With DFT-PBEsol, we obtain for silver dicyanamide (Pnma) (-1% (001) biaxial strain) a volume of 15.2 Å³ per atom. Experiment gives unstrained AgC2N3 (Pnma) a volume of 14.53 Å³/atom (diffraction).
Calculations on ordered Ga₀.₄Al₀.₆As (Cm) with GFN1-xTB (tight binding) yield a volume of 22.6 Å³ per atom.
With HSEsol, we obtain for TaFePtPd (I-4m2) (+1% biaxial strain in the (001) plane) a volume of 14.7 Å³ per atom.
Calculations on MgGeP2O8 (C2/m) with r²SCAN+D3(BJ) yield a volume of 10.3 Å³ per atom.
With BEEF-vdW, we obtain for IrNiSn₄ (P4/mmm) a volume of 21.9 Å³ per atom.
Calculations on Bi₂STeCl₂ (P3m1) (uniaxial strain ∥ [0001]: -1%) with r²SCAN+D3(BJ)-ATM yield a volume of 30.6 Å³ per atom.
Calculations on tantalum arsenide (I4₁md) (uniaxial strain ∥ [001]: +1.5%) with SOGGA11 yield a volume of 18.1 Å³ per atom.
With DFT (LDA), we obtain for tetradymite (Bi2Te2S) (R-3m) a volume of 29.9 Å³ per atom. Experiment gives it a volume of 32.29 Å³/atom (diffraction).
With rVV10, we obtain for ordered Hf₃Te₀.₅Se₁.₅ (Amm2) (+1% (001) biaxial strain) a volume of 23.3 Å³ per atom.
Calculations on VRu₂Zn (P4/mmm) (pressure: 4 GPa) with r²SCAN+SOC yield a volume of 13.1 Å³ per atom.
Calculations on Hf2TiS3Se3 (P3m1) with optPBE-vdW yield a volume of 23.7 Å³ per atom.
With AM05, we obtain for Ta₄Nb₃ (P6/mmm) (-1.2% (0001) biaxial strain) a volume of 17.9 Å³ per atom.
Calculations on TiO2(B) (C2/m) (+0.5% uniaxial strain along [001]) with GFN1-xTB (tight binding) yield a volume of 10.6 Å³ per atom. Measurements on unstrained TiO2 (P42/mnm) find a volume of 10.39 Å³/atom (diffraction).
Calculations on ordered Ga₀.₂Al₀.₈P (I4̄) with PET-OMAD-S+D3(BJ) (machine-learned potential) yield a volume of 19.9 Å³ per atom.
With rev-vdW-DF2, we obtain for Sr2NiZnN (P4/mmm) a volume of 20.9 Å³ per atom.
Calculations on BeZn₂Te₃ (Cmc2₁) with DFT (r2SCAN) yield a volume of 26.4 Å³ per atom.
Calculations on Mg2ScAl3O8 (Cm) with hybrid DFT (HSE06) yield a volume of 9.1 Å³ per atom.
With DFT (r2SCAN), we obtain for Ti₂MoSi₂ (C2/m) a volume of 14.7 Å³ per atom.
Calculations on ordered BeZn₁.₅Cd₀.₅Se₁.₅S₀.₅Te (P1) with DFT-PBEsol yield a volume of 22.4 Å³ per atom.
Calculations on MgAuZn2Se4 (I-42m) (+1.2% biaxial strain in the (001) plane) with DFT-PBEsol yield a volume of 24.0 Å³ per atom.
With DFT-PBEsol, we obtain for Sc3MnPb2 (P-3m1) a volume of 21.2 Å³ per atom.
Calculations on SrMgTl2Cl6 (R-3) with DFT (r2SCAN) yield a volume of 28.9 Å³ per atom.
Calculations on BeZn₄SSe₄ (R3m) with DFT-PBEsol yield a volume of 20.6 Å³ per atom.
With DFT (LDA), we obtain for Ge₃TeSe₈ (R3̄m) a volume of 23.0 Å³ per atom.